crystal & symmetry & case & method & atomic volume [Å³/atom] & experimental value \\
\hline
Na$_2$PbTiO$_4$ & Pc & treated as non-magnetic & r²SCAN & 16.1 & - \\
Li$_4$Mg$_{12}$ZrAl$_{12}$ & I-43m & - & r²SCAN & 19.0 & - \\
Rb$_5$Cd$_2$Tl$_{11}$ & Amm2 & - & r2SCAN+rVV10 & 35.2 & - \\
UAu$_2$Al & Pnma & - & GGA-PBE & 20.6 & - \\
TiTa$_2$Os$_2$ & R-3m & - & GGA-PBE & 16.1 & - \\
wüstite (iron(II) oxide) & - & treated as non-magnetic & r2SCAN+U & 8.7 & FeO (Fm-3m): volume 10.12 Å³/atom (298 K, diffraction) \\
Tl$_2$SiS$_3$ & C2/m & - & r2SCANh & 27.2 & - \\
La$_2$FeAs$_4$ & Fmm2 & - & r²SCAN & 23.9 & - \\
VCuAl & Imma & - & r²SCAN & 13.2 & - \\
Mg2CdAs2 & Cm & - & r2SCAN+rVV10 & 21.7 & - \\
MnFeIr$_4$ & P4/mmm & - & r²SCAN & 13.7 & - \\
Na2YbHfF8 & I-4 & - & r²SCAN & 13.2 & - \\
Sr$_2$Co$_2$O$_5$ & Pbam & - & r2SCAN+U & 12.6 & Sr2Co2O5 (Ima2): volume 13.36 Å³/atom (diffraction) \\
Tl4HgTe2Se & Iba2 & - & r2SCAN+rVV10 & 31.3 & - \\
GdLuCu$_2$Ge$_2$ & P3m1 & - & r²SCAN & 18.5 & - \\
K3RuO4 & I-42m & - & r²SCAN & 19.1 & - \\
LiIrB & Fddd & - & GGA-PBE & 12.6 & volume 12.21 Å³/atom (diffraction) \\
Ti8O11 & P1 & - & r2SCAN+U & 11.1 & - \\
Cs$_2$TiSn$_3$O$_9$ & P6$_3$/m & - & r2SCANh & 17.7 & - \\
Ca$_6$NiCd$_2$ & Immm & - & r²SCAN & 31.3 & - \\
Na$_3$VNF$_5$ & P1 & - & r2SCAN+U & 13.4 & - \\
Ba(OH)$_2$·H$_2$O & Cm & - & r²SCAN & 10.2 & - \\
GdIrIn & P-62m & - & r²SCAN & 21.6 & - \\
copper(I) bromide-IV & P4/nmm & - & rev-vdW-DF2 & 21.7 & CuBr (F-43m): volume 23.09 Å³/atom (diffraction) \\